First-principles data

Calculations on NaYF4 [R-3m] with PET-MAD-S 1.6+D3(BJ) (machine-learned potential) yield a single-crystal elastic constant C44 of 32.73 GPa, a Poisson's ratio (Voigt–Reuss–Hill average) of 0.237, a longitudinal acoustic velocity (polycrystalline average) of 5.400 km s⁻¹, a vt (polycrystal) of 3.172 km s⁻¹ and a Debye temperature from elastic constants of 438.5 K.
With HSE06 hybrid DFT, we obtain for cubic BaTiO3 [Pm-3m, No. 221] a calculated lowest direct bandgap of 3.278 eV. When it is measured, the band gap is 3.41 eV (thermal gap from high-temperature equilibrium conductivity (above 600 C), conductivity minimum vs PO2).
Calculations on ordered CuI0.25Cl0.75 [P-43m, No. 215] (-3% biaxial strain in the (111) plane, other dimensions held) with GLLB-SC yield an electron effective mass m* of 0.27 m_0.
With GGA-PBEsol, we obtain for tausonite (SrTiO3) (+3% biaxial strain in the (001) plane, other dimensions held) (remark: without LO-TO splitting) a highest-frequency Γ mode without LO–TO splitting of 499 cm^-1. Measurements on unstrained SrTiO3 (cubic perovskite, Pm-3m) find a highest zone-centre phonon of 544 cm⁻¹ (single crystal, 300 K, infrared ellipsometry).
With GGA-PBE, we obtain for ordered Cd0.2Zn0.8Te [I-4m2, No. 119] a lattice parameter a of 4.431 Å, a lattice parameter c of 31.38 Å, a density ρ of 5.455 g/cm^3, a ⟨dNN⟩ of 2.700 Å, a shortest Te–neighbor distance in the first coordination shell of 2.681 Å and a largest Te–ligand distance in the first coordination shell of 2.837 Å.
With r2SCAN+D3(BJ), we obtain for AsI3 [R-3, No. 148] (remark: doubtful) a ⟨dNN⟩ of 2.669 Å.
Calculations on ordered LiTa0.5Nb0.5O3 [R3, No. 146] (-1% uniaxial strain along [0001]) with optB88-vdW yield a V/N of 10.7 Å³/atom.
With GFN1-xTB (tight binding), we obtain for Ga6P3As2Sb [Cm, No. 8] (-1% biaxial strain in the (010) plane) a V/N of 23.6 Å³/atom.